Calculated properties

Experiment gives LaTaON2 (alloy, Imma) a band gap of 2.0 eV (optical measurement). LaTaON2 (Fmmm, No. 69) was studied in HSE06, where its calculated minimum direct band gap equals 1.68 eV.
Within r2SCAN, Fe2Co3Ga(11-20) surface (P-3m1, No. 164) is found to have a surface energy of 2.43 J/m^2.
Within r²SCAN+rVV10, Ba3ZnO4 (Pnma, No. 62) is found to have a G of 21 GPa and a Young's modulus (Y) of 57 GPa.
Sc3GaO (Pm-3m, No. 221) was studied in r2SCAN, where its 300 K resistivity of 8-nm-wide square nanowires from r2SCAN, corrected for spin-orbit interaction where applicable equals 49.3 μΩ·cm, its electron Drude lifetime τD at room temperature from r2SCAN, with spin–orbit correction if any equals 11.4 fs, its phonon-limited resistivity at 77 K from the Ziman formula (r2SCAN, including any spin-orbit correction) equals 3.45 μΩ·cm, its plasma frequency (r2SCAN, with any SOC correction) equals 3.64 eV, its relative temperature coefficient of the electron-phonon resistivity, d(ln ρ)/dT, at room temperature equals 0.396 % per K and its resistivity anisotropy ρ_max/ρ_min (r2SCAN, with any spin-orbit correction) equals 1.00.
Within r2SCAN, Ba2Pd3(011) surface (Cmce, No. 64) is found to have a surface energy of 0.73 J/m^2.
Y2NiGaGe5 (Amm2, No. 38) was studied in r2SCAN, where its V/N equals 19.2 Å³ per atom.
Within HSE06, Ca3CoIrO6 (R-3c) is found to have a calculated minimum direct band gap of 1.67 eV.
Within PBEsol, Ag2SiS3 (P21/c) is found to have a G of 15 GPa and a Young's modulus (Y) of 42 GPa.